compound, symmetry, case, functional, remark, result, lab value
TaNb3N4, C2/m, -, MACE-MPA-0 (machine-learned potential), -, volume 11.2 A^3/atom, -
Cd6S3Se2Te, Cm, -, PBE, -, theoretical min. direct gap 0.524 eV, -
Ta2HfSi6, C222, on the lattice of Ta2VSi6, PBEsol, -, theoretical energy gap 0.00 eV, -
zinc selenide, -, -, PBE+D3(BJ), -, G_Hill 27.82 GPa; Hill Young's modulus EH 73.30 GPa; c44 38.85 GPa, "shear modulus 29 GPa (polycrystal, 298 K), Young's modulus 67.3 GPa (zinc blende), C44 44.1 GPa (cubic ZnS structure)"
B2 MnNi, -, -, CHGNet 0.3.0 (machine-learned potential), -, G_Hill 26.74 GPa; Hill Young's modulus EH 75.52 GPa; c11 159.5 GPa; c12 135.4 GPa; c44 45.12 GPa; Poisson's ratio (Hill) 0.412, -
1T-platinum ditelluride, -, -, r²SCAN+rVV10, doubtful: it includes the strain energy of another functional's geometry, E_f -0.43 eV per atom, formation enthalpy -14 kcal/mol (298 K)
alpha-sodium disulfide, -, -, TPSS, -, theoretical min. direct gap 1.948 eV, -
wurtzite Si0.5Ge0.5, -, +2.4% uniaxial strain along [11-20], GFN1-xTB (tight binding), -, E_strain 4.267 meV per atom; axial stress under uniaxial loading (tensile positive) 2.414 GPa, -
Co2PtNi, "Pmmm, no. 47", on the lattice of Co2PtPd, PBE, -, electronic density of states near the Fermi level (within about 0.2 eV) 1.206 states/eV per atom; average Fermi velocity 2.680 10⁵ m/s; spin polarisation of the electronic states near the Fermi level -72.97 %; largest local magnetic moment (spin contribution) 1.905 μ_B, -
ZrGeO4, I-4m2, at 6 GPa, PBEsol, -, ΔV/V -3.069 %, -
ordered Cd0.5Zn0.5Se, "P3m1, no. 156", -, Stillinger-Weber (force field), without LO-TO splitting, maximum zone-center phonon frequency (no LO-TO splitting) 318 cm-1, -
YScGaN3, Cm, -2% biaxial strain in the (001) plane, PBEsol, -, harmonic average of the effective mass of holes over crystal directions 0.325 m_0; E_strain 11.88 meV per atom; mean in-plane stress (negative in compression) -8.113 GPa, -
Li2NbBiO6, "R3, no. 146", -, PBE, -, theoretical min. direct gap 1.698 eV, -
Ag2Cu3, "R-3m, no. 166", -, PBEsol, -, volume 13.7 A^3/atom, -
8H-zinc sulfide, -, +2% uniaxial strain along [0001], SevenNet-l3i5 (machine-learned potential), -, volume 20.5 A^3/atom, "unstrained ZnS (8-layer polytype, P63mc): volume 19.71 Å³/atom (diffraction)"
Mg2CdPCl3, "P4/mmm, no. 123", -, PET-OMAD-S (machine-learned potential), without LO-TO splitting, maximum zone-center phonon frequency (no LO-TO splitting) 335 cm-1, -
MnPtNi2, "Pmmm, no. 47", +1% uniaxial strain along [001], WC, -, net magnetic moment μ 1.18 μB per atom, -
Hf2Si4CGe5, "P3m1, no. 156", -, PBE, -, volume 18.6 A^3/atom, -
β-germanium nitride, "P6_3/m, no. 176", -3% biaxial strain in the (0001) plane, CHGNet 0.3.0+D3(BJ) (machine-learned potential), -, E_strain 19.48 meV per atom; mean in-plane stress (negative in compression) -8.267 GPa, -
Sc2F3Br3, "R3, no. 146", -, PBE+D3(BJ), -, volume 23.1 A^3/atom, -
Zr4Nb2C3N3, "P3m1, no. 156", -, PBEsol, -, crystallographic density Dx 7.423 g/cm³; average nearest-neighbor distance 2.256 Å; lattice parameter a 3.211 Å; c 15.75 Å, -
SnGe4SiN8, Pm, -1.6% uniaxial strain along [100], PBEsol, -, electron effective mass m* 0.26 m_0, -
vanadium pentoxide, -, "ultrathin sheet, -1.2% uniaxial strain along a shortest lattice vector", PBE, -, lattice parameter a 3.543 Å; cell length b 11.41 Å; average nearest-neighbor distance 1.697 Å; thickness t measured between outermost atomic centres 4.430 Å; d_min(O–first shell) 1.578 Å; maximum first-shell O–neighbour separation r_max 2.037 Å, -
ordered Mg0.375Cd0.125Zn0.5O, "Pm, no. 6", -1.2% biaxial strain in the (001) plane, PBE, -, E_strain 2.064 meV per atom; mean in-plane stress (negative in compression) -1.961 GPa, -